Computed values

When tetragonal Pb3Sc2O5F2 [I4/mmm, #139] is calculated with SevenNet-l3i5 (machine-learned potential), the heat of formation is -2.40 eV atom⁻¹.
We ran MACE-MPA-0 (machine-learned potential) on trigonal AlBP2 [P3m1, #156] and found that its heat of formation is -0.18 eV atom⁻¹.
When monoclinic ordered W0.875Mo0.125 [C2/m, #12] (-2.4% equibiaxial strain in (001)) is calculated with PET-OMAD-S (machine-learned potential), the total energy per atom referenced to zero strain is 27.07 meV/atom and the mean biaxial stress (tension positive) is -11.80 GPa.
We ran HSE06@PBE on trigonal ordered Ga0.75Al0.25N [P3m1, #156] (at p = 10 GPa) and found that its calculated band gap Eg is 4.05 eV. In experiments on Ga0.75Al0.25N (alloy), the optical gap is 4.2 eV (film, nanostructure, 10 K, approximate absorption edge, waveguide layer in GaN quantum dot heterostructure, photoluminescence excitation).
When orthorhombic ordered W0.5Mo0.5N [Imm2, #44] is calculated with PET-OMAD-S (machine-learned potential), the volume is 10.0 Å3/atom.
When SnGe3O8 [Pmmm] is calculated with rigid-ion Morse (force field), the volume is 10.0 Å3/atom.
We ran PBEsol on α-bismuth ferrite (+3% biaxial strain in (0001), no Poisson relaxation) and found that its maximum local spin moment is 3.668 μB. Experiment gives unstrained BiFeO3 (rhombohedrally distorted perovskite, R3c) an ordered moment of 4.11 μB (single crystal, for Fe).
We ran LDA on MoReS4 [P-6m2] and found that its N(E) within ~0.2 eV of EF is 0.517 states/eV per atom.
When monoclinic Lu2CoMnO6 [P21/c, #14] is calculated with PBE+U, the lattice parameter along the a axis is 5.185 angstrom, the b-axis length is 5.556 angstrom, the unit cell dimension c is 9.075 angstrom and the conventional-cell β is 124.2 deg. Experiment gives Lu2CoMnO6 (P21/c) a = 5.164, b = 5.547 Å (295 K, synchrotron powder XRD, on the paper's own axes).
We ran PBE+D3(BJ) on trigonal Mo2ReS6 [P3m1, #156] (+1.5% equibiaxial strain in (0001)) and found that its volume is 17.5 Å3/atom.
When hexagonal Ta2MoN3 [P-6, #174] is calculated with PET-OMat-S (machine-learned potential), the compression modulus is 306 GPa.
When cubic MnRhNiSi [F-43m, #216] is calculated with r2SCAN, the volume is 12.4 Å3/atom.
When tetragonal ordered AlP0.8As0.2 [I-4m2, #119] is calculated with PBE, the calculated minimum direct band gap is 1.656 eV.
We ran PBEsol on HfFeSe [F-43m] and found that its density of states at the Fermi level is 0.097 states/eV per atom.
When cubic PbSrZrSnO6 [F-43m, #216] is calculated with PBEsol, the calculated band gap Eg is 3.17 eV.
We ran PBEsol on tetragonal SrCaZr2O6 [I-42m, #121] and found that its lattice parameter along the a axis is 5.677 angstrom, its unit cell dimension c is 8.288 angstrom, its ρ_calc is 5.050 g/cm³, its mean nearest-neighbour (NN) spacing is 2.169 angstrom, its min. O–1NN distance is 2.072 angstrom and its longest O–neighbour distance in the first coordination sphere is 2.087 angstrom.